Calculated properties

Co$_2$PtPd in #65, -1% uniaxial strain along [001] by PBE => net magnetization 1.13 Bohr magnetons per atom
MoSSe, sheet by PBE+SOC (remark: doubtful) => electron affinity (EA) 4.34 eV
PbSrSn2O6 in P4/mmm by PBEsol => calculated E$_g$ 1.36 eV
Ge3N4 in P31c, -1% biaxial strain in the (0001) plane by PBEsol => elastic strain energy 2.742 meV/atom, average in-plane stress (tensile positive) -3.488 GPa
Ba$_2$Zr$_2$Ge$_3$O$_{12}$ in #148 by rigid-ion Morse (force field) => Hill shear modulus 55.07 GPa, aggregate Young's modulus Y (VRH) 147.5 GPa, elastic stiffness constant C$_{11}$ 260.3 GPa, elastic stiffness constant C$_{12}$ 147.1 GPa, elastic stiffness constant C$_{13}$ 95.26 GPa, elastic stiffness constant C$_{33}$ 203.4 GPa
HfTaSi$_2$ in #47 by PBEsol => average volume per atom 16.2 Å³ per atom
MnCoSn$_2$ in #191 by PBEsol (remark: doubtful) => density of electronic states g(E) within roughly 0.4 eV on either side of the Fermi level 0.754 states/eV per atom, spin polarisation of the electronic states near the Fermi level -8.10 %
spinel Co$_3$O$_4$ by WC => largest single-site spin moment (m$_{max}$) 2.060 Bohr magnetons [experiment: ordered moment = 3.02 μB (normal spinel, for Co)]
CoNi$_2$B$_3$ in #63 by PBE => formation enthalpy -0.29 eV per atom
LiAuTa2O6 in R3 by WC => calculated minimum direct energy gap 1.664 eV
CoCu in #8 by SevenNet-l3i5 (machine-learned potential) (remark: without LO-TO splitting) => highest phonon wavenumber at q = 0 (without LO–TO splitting) 284 cm^-1
Cs$_3$NiCl$_5$ in #140 by PBE (remark: doubtful) => hole effective mass (harmonic mean over directions) 4.492 mₑ
epsilon-GaTe by r2SCAN => calculated E$_g$ 0.57 eV [experiment: GaTe (layered, C2/m): band gap = 1.8 eV (0 K)]
ordered NbSe$_{1.5}$Te$_{0.5}$ in #156, +2% biaxial strain in the (0001) plane, other dimensions held by PBE+D3(BJ) => ⟨d$_{NN}$⟩ 2.641 Å, shortest bond length from Nb to its first coordination sphere 2.595 Å, maximum first-shell bond length around niobium 2.802 Å
RuRhAl$_2$ in #123, -2% uniaxial strain along [110] by MACE-MPA-0 (machine-learned potential) => average volume per atom 13.4 Å³ per atom
InSe in #194 by PBEsol => formation enthalpy -0.41 eV per atom [experiment: InSe (phase not stated): formation enthalpy = -28 kcal/mol (298 K)]